Simulation summary

[TASK] CoMnSi4 (P4/mmm): net magnetic moment μ = 0.19 μ_B/atom
[SCAN] Al3Ru4Ta (Pmmm): density of states N(E) averaged over approximately E_F ± 0.2 eV = 0.518 states/eV per atom
[PBEsol] AlYN2 (P3m1): Debye temperature from elastic constants = 439.4 K
[PET-OMAD-S (machine-learned potential)] CdMg3Se2STe (Cm): average volume per atom = 27.3 Å3/atom
[PBEsol] TaTiMg (P4/nmm): density of states N(E) averaged over approximately E_F ± 0.2 eV = 0.938 states/eV per atom, G_VRH = 46.32 GPa, VRH-averaged elastic modulus E = 117.2 GPa, elastic stiffness coefficient c11 = 152.5 GPa, elastic stiffness coefficient c12 = 60.56 GPa, elastic stiffness coefficient c13 = 65.66 GPa
[mBJ] ZnMgHgS2Se (Pm): directionally averaged hole effective mass (harmonic mean) = 0.478 m_e
[HSE06] Al2MgB6 (P6/mmm) (remark: without LO-TO splitting): highest phonon wavenumber at q = 0 (without LO–TO splitting) = 1006 cm^-1
[HSE06] Ca2Al2S5 (Ima2): Debye temperature from elastic constants = 402.4 K
[HSE06] Hf4RhIn (P4/mmm), -2.4% biaxial strain in the (001) plane: density of states N(E) averaged over approximately E_F ± 0.2 eV = 0.393 states/eV per atom, strain energy = -1.390 meV per atom, ⟨σ_∥⟩ (tension positive) = -0.490 GPa
[r2SCAN] AgAlO2 (Pna21), +3% uniaxial strain along [001]: average volume per atom = 12.8 Å3/atom; vs measured: unstrained AgAlO2 (Pna21): volume = 12.73 Å³/atom (diffraction)
[PBEsol+DMFT] ZrNi2In3 (P6/mmm): largest lasting magnetic moment of any d shell in the paramagnetic regime = 0.042 μB, maximum equal-time d-shell moment = 0.947 μB, effective mass enhancement = 1.145
[PET-OMAD-S (machine-learned potential)] CdBeSi2As4 (I-4): elastic stiffness coefficient c44 = 51.84 GPa, Hill-averaged Poisson ratio = 0.265, v_L (polycrystal) = 5.145 km/s, polycrystalline shear wave velocity = 2.910 km/s, Debye temperature from elastic constants = 348.3 K
[HSE06+D3(BJ)] VMo2S5Se (P3m1), on the lattice of WMo2S5Se: max. atomic spin moment m_s = 1.036 μB
[HISS] ordered Cd0.4Mg0.6S0.4Te0.6 (R3m), under biaxial strain of +1% in the (0001) plane: average volume per atom = 30.1 Å3/atom
[rigid-ion Morse (force field)] ZrNiO3 (R-3), under biaxial strain of +1% in the (10-10) plane: average volume per atom = 11.9 Å3/atom
[PBEsol+D3(BJ)] ordered In0.2Ga0.4Al0.4As (I-4m2): average volume per atom = 23.2 Å3/atom